{"compound": "NbPd6Sn", "space_group": "P4/mmm", "method": "HSEsol+SOC", "calculated band-gap energy [eV]": 0.0}
{"compound": "NaZnSeH", "space_group": "R-3m", "system": "(11-20) biaxial strain, ε = +0.75%", "method": "r2SCAN", "atomic volume [A^3/atom]": 18}
{"compound": "SrBrCl", "space_group": "F-43m", "method": "HSE06", "calculated band-gap energy [eV]": 5.9}
{"compound": "Cu2In3", "space_group": "P-3m1", "method": "PBEsol+D3(BJ)", "formation energy [eV atom⁻¹]": 0.0}
{"compound": "Pd5Ni", "space_group": "P4/mmm", "method": "vdW-DF-cx", "magnetic moment per atom [μ_B/atom]": 0.4}
{"compound": "SnSi3", "space_group": "P-4m2", "system": "at 2 GPa", "method": "PBEsol", "remark": "without LO-TO splitting", "highest-frequency Γ mode without LO–TO splitting [cm⁻¹]": 471}
{"compound": "InGaSb2", "space_group": "R3m", "method": "PBEsol", "atomic volume [A^3/atom]": 32}
{"compound": "LuInTe2", "space_group": "R3m", "method": "N12", "formation energy [eV atom⁻¹]": -0.8}
{"compound": "Lu2PdAg", "space_group": "P4/mmm", "method": "r2SCAN", "atomic volume [A^3/atom]": 21}
{"compound": "TiVTa2C4", "space_group": "P2/m", "method": "HSE06", "formation energy [eV atom⁻¹]": -0.8}
{"compound": "Mg3CdZn4Se8", "space_group": "P3m1", "method": "PBEsol", "bulk modulus K [GPa]": 55}
{"compound": "Mg2ZnO3", "space_group": "P4/nmm", "system": "uniaxially strained by +1.5% along [100]", "method": "AM05", "atomic volume [A^3/atom]": 10}
{"compound": "CdI2-type HfSe2", "method": "PET-OMat-S+D3(BJ) (machine-learned potential)", "atomic volume [A^3/atom]": 24}
{"compound": "CaSn3Se4", "space_group": "Pm-3m", "method": "optB88-vdW", "formation energy [eV atom⁻¹]": -1.0}
{"compound": "Rb2CrF5", "space_group": "P4/mmm", "system": "(001) biaxial strain, ε = +4.5%", "method": "PET-OMat-S+D3(BJ) (machine-learned potential)", "atomic volume [A^3/atom]": 21, "experiment": "unstrained Rb2CrF5 (Pnma): volume = 16.11 Å³/atom (diffraction)"}
{"compound": "AgCuZnSnTe4", "space_group": "I-4", "method": "LDA", "atomic volume [A^3/atom]": 29}